First-principles data

Zr2CuSb3 (#115) was studied in r2SCAN+rVV10, for the best-conducting or the mean polarisation, where its Epl of the lowest plasmon mode (best-conducting or average polarization) equals 16.94 eV.
Within r2SCAN meta-GGA, NaIrS (#198) is found to have a ΔHf of -0.44 eV/atom.
Within r2SCAN meta-GGA, CuZnSeBr (#156) is found to have a mean atomic volume of 22.8 A^3/atom.
Within r2SCAN+rVV10, BiScB2S6 (#148) is found to have a total magnetic moment per atom of 0.00 μ_B/atom.
Experimentally, NaN3 (R-3m) has a static permittivity of 6.4. Within r2SCAN meta-GGA, NaN3 (#187) is found to have a static dielectric constant of 5.1.
NdPt3Be2 (#191) was studied in r2SCAN+rVV10, where its crystallographic density Dx equals 13.62 g/cm^3, its formation energy with respect to competing phases equals -53 meV atom⁻¹ and its DOS(EF) equals 0.27 per eV per atom.
Within r2SCAN meta-GGA, RbScO2 (#166) is found to have a mp* (large electron polaron) of 1.029 mₑ, a Fröhlich electron–LO-phonon coupling constant α for the conduction band of 2.44, an Eb of the large electron polaron of 168.5 meV, an average energy of the polar LO modes of 67 meV, a clamped-ion dielectric constant ε∞ for polaron modeling of 3.75 and a total (electronic + ionic) dielectric constant used for polaron modeling of 17.3.
Mg2PdSb (#216) was studied in r2SCAN meta-GGA, where its mean atomic volume equals 19.6 A^3/atom.
As measured, NbN (hexagonal) has a formation enthalpy of -55.9 kcal/mol (298 K). Within GGA-PBEsol, NbN (#189) is found to have a ΔHf of -1.32 eV/atom.
α-BeH2 (Ibam) (temperature: 300) was studied in r2SCAN meta-GGA, where its r2SCAN Boltzmann-transport lattice thermal conductivity κl along the best-conducting direction at 300 K equals 18.69 W/(m K), its average lattice thermal conductivity κL at 300 K without isotope scattering (Boltzmann transport equation, r2SCAN) equals 15.95 W/(m K), its Γ_4ph/Γ_total of heat-carrying phonons at 300 K (r2SCAN, BTE) equals 33 %, its phonon MFP at 50% of cumulative κL at 300 K from the Boltzmann transport equation with r2SCAN equals 34.6 nm, its κ_lat along the a axis at 300 K from the phonon Boltzmann equation in r2SCAN equals 16.84 W/(m K) and its b-axis κl at T = 300 K obtained by solving the BTE with the r²SCAN functional equals 12.29 W/(m K).
Li2Al2SiS6 (#9) was studied in HSE06 hybrid DFT, where its calculated Eg (direct) equals 4.50 eV.
Within r2SCAN meta-GGA, ZrTa2Tc2Os (Pmma) is found to have a mean atomic volume of 16.5 A^3/atom.
Within r2SCAN meta-GGA, KSbS2 (#15) is found to have a total magnetic moment per atom of 0.00 μ_B/atom.
Ba2TiSnO6 (#99) was studied in r2SCAN with independent particles and G0W0's gap, at long wavelengths, where its static birefringence Δn (IPA) equals 0.007 and its index of refraction n(λ → ∞) at the independent-particle level equals 2.04.
KCdSb3O6 (#146) was studied in r2SCAN meta-GGA, where its ΔHf equals -1.29 eV/atom.
RbHTeO3 (Pc) was studied in r2SCAN meta-GGA, where its crystallographic density Dx equals 3.84 g/cm^3, its formation energy with respect to competing phases equals 51 meV atom⁻¹ and its cohesive energy of the solid equals 3.62 eV/atom.
Experimentally, Cs2Ag2ZrTe4 (C222) has a volume of 35.74 Å³/atom (diffraction). Cs2Ag2ZrTe4 (#132) was studied in r2SCAN meta-GGA, where its mean atomic volume equals 37.6 A^3/atom.
CsScO2 (#166) was studied in r2SCAN meta-GGA, where its ΔHf equals -2.80 eV/atom.
Within optB86b-vdW, NaInBr3 (#148) is found to have a crystallographic density Dx of 4.00 g/cm^3 and a formation energy with respect to competing phases of 79 meV atom⁻¹.
Within r2SCAN with independent particles and HSE06's gap, where absorption reaches 1 per μm, Sr2ZrTiO6 (P4/mmm) (remark: by direct transitions alone, 0.63 eV above the indirect gap) is found to have an absorption onset (α = 1 μm⁻¹) of 3.98 eV.
BaAuSF (P42/ncm) was studied in r2SCAN+rVV10, where its ΔHf equals -2.29 eV/atom.
Within GGA-PBEsol, PbZrS2 (P63/mmc) is found to have a phonon contribution to the resistivity at T = 300 K along the best-conducting axis of 36.91 uOhm cm, a ρ_max/ρ_min over crystal directions of 1.38, a resistivity due to phonon scattering at 77 K, calculated with Ziman's formula of 7.97 uOhm cm, a phonon-limited (1/ρ)(dρ/dT) at T = 300 K of 0.35 % per K, a Drude scattering time τ at 300 K of 5.2 fs and a PBEsol plasma energy of 4.82 eV.
Experimentally, Cs2HfF6 (P-3m1) has a volume of 19.65 Å³/atom (diffraction). Cs2HfF6 (#164) was studied in r2SCAN meta-GGA, where its mean atomic volume equals 19.5 A^3/atom.
K2Pb2Ge2O7 (P-3) was studied in HSE06 hybrid DFT, where its mean atomic volume equals 18.0 A^3/atom.
Within HSE06 hybrid DFT, Cs2RbAlF6 (#225) is found to have a calculated Eg (direct) of 8.90 eV.
LaTh3C3N (#221) was studied in GGA-PBE, where its crystallographic density Dx equals 9.73 g/cm^3, its formation energy with respect to competing phases equals 104 meV atom⁻¹, its cohesive energy of the solid equals 6.96 eV/atom and its DOS(EF) equals 0.33 per eV per atom.
Within GGA-PBEsol, SbS2 (#164) is found to have a mean atomic volume of 23.1 A^3/atom.
InGaO3 (#160) was studied in HSE06 hybrid DFT, where its total magnetic moment per atom equals 0.00 μ_B/atom.
BaAu2GeSe4 (#114) was studied in r2SCAN+rVV10, where its crystallographic density Dx equals 7.05 g/cm^3, its formation energy with respect to competing phases equals 13 meV atom⁻¹ and its cohesive energy of the solid equals 3.86 eV/atom.
Li2RhAs (#216) was studied in r2SCAN, from the optical spectrum, where its intraband plasma energy ħω_p equals 6.35 eV.
Ca2Pd (#139) was studied in r2SCAN meta-GGA, where its calculated band gap equals 0.00 eV.
Within a learned potential, quasi-harmonic to first order, on a structure that the potential relaxed and DFT didn't, YSi (#63) is found to have a thermal expansion coefficient along the c axis at 300 K from a machine-learned potential of 11.0 ×10⁻⁶ K⁻¹.